Task: estimate the PET-OMat-S (machine-learned potential) result for Mg2RhAl3 in P63/mmc (remark: without LO-TO splitting).
Answer: maximum zone-center phonon frequency (no LO-TO splitting) 467 cm^-1

Task: estimate the CHGNet 0.3.0+D3(BJ) (machine-learned potential) result for LiHgBr3 in C2/m (remark: without LO-TO splitting).
Answer: maximum zone-center phonon frequency (no LO-TO splitting) 235 cm^-1

Q: What does r2SCAN give for YPdSn in P-62m (remark: without LO-TO splitting)?
A: The maximum zone-center phonon frequency (no LO-TO splitting) is 184 cm^-1.

Q: What does PET-OMat-S (machine-learned potential) give for NaCl-type InAs ((001) biaxial strain, ε = +2%) (remark: without LO-TO splitting)?
A: The maximum zone-center phonon frequency (no LO-TO splitting) is 116 cm^-1.
As measured, unstrained InAs (F-43m) has a highest zone-centre phonon of 221.8 cm⁻¹ (polycrystal, 295 K, micro-Raman).

Task: estimate the r2SCAN result for TiPtAl in P63/mmc (+1.2% uniaxial strain along [11-20]) (remark: without LO-TO splitting).
Answer: maximum zone-center phonon frequency (no LO-TO splitting) 342 cm^-1

Task: estimate the rVV10 result for SnMgSeTe in P6<sub>3</sub>mc (remark: without LO-TO splitting).
Answer: maximum zone-center phonon frequency (no LO-TO splitting) 267 cm^-1

Task: estimate the SevenNet-0 (machine-learned potential) result for Zn<sub>3</sub>CoN in P4/mmm (+2% [001] uniaxial strain, lateral dimensions fixed) (remark: without LO-TO splitting).
Answer: maximum zone-center phonon frequency (no LO-TO splitting) 586 cm^-1

Task: estimate the MACE-MPA-0 (machine-learned potential) result for Hf2Ti2O in P4/mmm (remark: without LO-TO splitting).
Answer: maximum zone-center phonon frequency (no LO-TO splitting) 370 cm^-1

Q: What does r2SCAN give for BaIrF<sub>6</sub> in R-3m ((11-20) biaxial strain, ε = -0.75%) (remark: doubtful: the cells may be in different spin or electronic states, so their differences needn't come from the stated change; without LO-TO splitting)?
A: The maximum zone-center phonon frequency (no LO-TO splitting) is 623 cm^-1.

Task: estimate the PBEsol result for ZrMoN<sub>2</sub> in Pmmn (remark: without LO-TO splitting).
Answer: maximum zone-center phonon frequency (no LO-TO splitting) 580 cm^-1

Task: estimate the PBEsol result for HfNb5 in Cmmm (on the lattice of TaNb5) (remark: without LO-TO splitting).
Answer: maximum zone-center phonon frequency (no LO-TO splitting) 193 cm^-1

Q: What does HSE06 give for LaY<sub>3</sub> in P-6m2 (remark: without LO-TO splitting)?
A: The maximum zone-center phonon frequency (no LO-TO splitting) is 145 cm^-1.

Task: estimate the r2SCAN result for Sr<sub>4</sub>NiPtCu<sub>2</sub>P<sub>4</sub> in Imm2 ((001) in-plane biaxial strain of +2%, no out-of-plane cell relaxation) (remark: without LO-TO splitting).
Answer: maximum zone-center phonon frequency (no LO-TO splitting) 309 cm^-1

Task: estimate the r2SCAN result for YLu3S8 in P1 (on the lattice of YSc3S8) (remark: without LO-TO splitting).
Answer: maximum zone-center phonon frequency (no LO-TO splitting) 554 cm^-1

Task: estimate the MACE-MPA-0 (machine-learned potential) result for Sr<sub>2</sub>IrCd in Cm ((001) in-plane biaxial strain of +2.25%, no out-of-plane cell relaxation) (remark: without LO-TO splitting).
Answer: maximum zone-center phonon frequency (no LO-TO splitting) 149 cm^-1

Q: What does r2SCAN give for CdZn4Te5 in R3m (remark: without LO-TO splitting)?
A: The maximum zone-center phonon frequency (no LO-TO splitting) is 195 cm^-1.

Task: estimate the r2SCAN result for CaAl2Si2-type BaMg<sub>2</sub>As<sub>2</sub> (remark: without LO-TO splitting).
Answer: maximum zone-center phonon frequency (no LO-TO splitting) 276 cm^-1

Q: What does PBEsol give for VNi<sub>5</sub> in C2/m (ε_[001] = +1.5%, uniaxial) (remark: without LO-TO splitting)?
A: The maximum zone-center phonon frequency (no LO-TO splitting) is 283 cm^-1.

Q: What does PBEsol give for Ti2N in Pnnm (on the lattice of Hf2N) (remark: without LO-TO splitting)?
A: The maximum zone-center phonon frequency (no LO-TO splitting) is 439 cm^-1.

Task: estimate the HSE06 result for Sr2PtRh3 in R-3m (remark: without LO-TO splitting).
Answer: maximum zone-center phonon frequency (no LO-TO splitting) 210 cm^-1

Task: estimate the r2SCAN result for LiCa<sub>4</sub>Al<sub>3</sub>N<sub>6</sub> in Im-3m (remark: without LO-TO splitting).
Answer: maximum zone-center phonon frequency (no LO-TO splitting) 1128 cm^-1

Q: What does r2SCAN give for Na3GaP2O8 in C2/m (on the lattice of Na3InP2O8) (remark: without LO-TO splitting)?
A: The maximum zone-center phonon frequency (no LO-TO splitting) is 1158 cm^-1.

Task: estimate the r2SCAN result for CsCl<sub>3</sub> in R-3m (remark: without LO-TO splitting).
Answer: maximum zone-center phonon frequency (no LO-TO splitting) 270 cm^-1

Q: What does PBEsol give for GaB3As3Sb in P3m1 (remark: without LO-TO splitting)?
A: The maximum zone-center phonon frequency (no LO-TO splitting) is 655 cm^-1.